First-principles data

formula	symmetry	system	theory	remark	result	experiment
PbMgS₂	P3m1	-	HSE06@PBE	-	calculated electronic band gap 1.83 eV	-
KHgCl3	Pm-3m	at 0.5 GPa	r2SCAN meta-GGA	-	volume per atom 29.0 A^3/atom	-
Sc5In2N7	R-3m	-	GGA-PBE	-	a 3.246 Å; c lattice constant 55.06 Å; density 5.478 g cm⁻³; ⟨d_NN⟩ 2.271 Å	-
Pt₄Pd₂GeSi₂	Immm	+1.5% uniaxial strain along [010]	GGA-PBE	-	volume per atom 16.3 A^3/atom	-
Nb₃VC₂	P3m1	+4.5% shear strain between [1-100] and [11-20]	DFT-LDA	-	energy difference ΔE with respect to the unstrained lattice 11.90 meV per atom; shear stress σ_s 6.479 GPa	-
YGe₂SbTe₅	P3m1	on the lattice of ScGe2SbTe5	rev-vdW-DF2	-	⟨d_NN⟩ 2.952 Å; ⟨d_NN⟩ (Y site, 6-fold coordination) 3.047 Å	-
Ti₂Ni₂Cu₂Al₉	P3m1	-	PET-OMat-S (machine-learned potential)	-	volume per atom 15.7 A^3/atom	-
Al4P2AsSb	Pm	-	GGA-PBE	doubtful	static dielectric constant κ 11.7	-
ScIn3O6	Cm	-	GGA-PBEsol	-	conduction-band effective mass 0.25 m_0	-
Fe₂PtPd	Pmmm	-	MACE-MPA-0 (machine-learned potential)	-	volume per atom 14.1 A^3/atom	-
VCrSe₂	C2/m	+2% biaxial strain in the (001) plane	SCAN	-	electronic DOS in a window of about ±0.4 eV centered on the Fermi energy 0.265 states/eV per atom; highest spin magnetic moment among all atomic sites 3.650 Bohr magnetons	-
Li₂TaNbO₆	P4/m	at 1.5 GPa	HSE06@PBE	-	calculated electronic band gap 3.88 eV	-
GeSi₂N₄	P2₁/m	+2% biaxial strain in the (001) plane, other dimensions held	GFN1-xTB (tight binding)	-	calculated direct gap E_g,dir 3.452 eV	-
TaNbP₂	Imm2	+1.2% biaxial strain in the (010) plane	GGA-PBE	-	volume per atom 16.2 A^3/atom	-
PdCoSi₂	Pmc2₁	-	PET-OMat-S (machine-learned potential)	-	volume per atom 13.3 A^3/atom	-
InAlNSb	R3m	-	WC	-	volume per atom 21.8 A^3/atom	-
RuTiS₄	Cmmm	at 2.5 GPa	GGA-PBE	-	volume per atom 18.3 A^3/atom	-
Bi2Te3	-	sheet	HSE06 hybrid DFT	-	electron affinity χ 4.29 eV	-
Ga₃As₂P	P3m1	-	TPSS	doubtful: it includes the strain energy of another functional's geometry	E_form -0.35 eV per atom	-
BiSbS3	-	sheet	GGA-PBE	-	electron affinity χ 5.30 eV	-
Ca₂TiPtO₆	C2/m	-	mBJ	doubtful	calculated electronic band gap 0.00 eV	-
Ca₆Y₂Co₄O₁₅	C2	-	PBE+U	-	net spin moment 0.00 μ_B/atom	-
NaSnFBr2	P4/mmm	-	PET-MAD-S 1.6 (machine-learned potential)	-	lowest zone-center optical phonon frequency (negative if imaginary) -98.64 cm⁻¹	-
rock-salt potassium chloride	Fm3̄m	-	HSE06@PBE	-	calculated electronic band gap 6.33 eV	band gap 8.5 eV (NaCl structure, approximate value)
AuPb₄	Ccce	+3.6% shear strain between [100] and [001]	GGA-PBE	-	electronic DOS in a window of about ±0.2 eV centered on the Fermi energy 0.469 states/eV per atom	-
GaAlO₃	R32	-	HSE06@PBE	-	calculated direct gap E_g,dir 5.573 eV	GaAlO3 (alloy, R-3c): band gap 6.45 eV (film, XPS energy-loss onset)
TiZrCN	P4/mmm	+3% uniaxial strain along [100]	GGA-PBEsol	-	volume per atom 11.3 A^3/atom	-
AlNbO4	Pnc2	-	GGA-PBEsol	-	largest Al–ligand distance in the first coordination shell 2.002 Å	-
TiNbV₂N₄	P3m1	-4.5% biaxial strain in the (0001) plane	WC	-	electronic DOS in a window of about ±0.2 eV centered on the Fermi energy 0.574 states/eV per atom	-
PbTi₂SnO₆	P4/mmm	-	GGA-PBEsol	-	bulk modulus K 191 GPa	-
Re₂Se₃Te	P3m1	-	PBE+D3(BJ)	-	volume per atom 20.2 A^3/atom	-
CaPbSn₂O₆	Pmm2	on the lattice of CaPbZr2O6	mBJ	-	conduction-band effective mass 0.30 m_0	-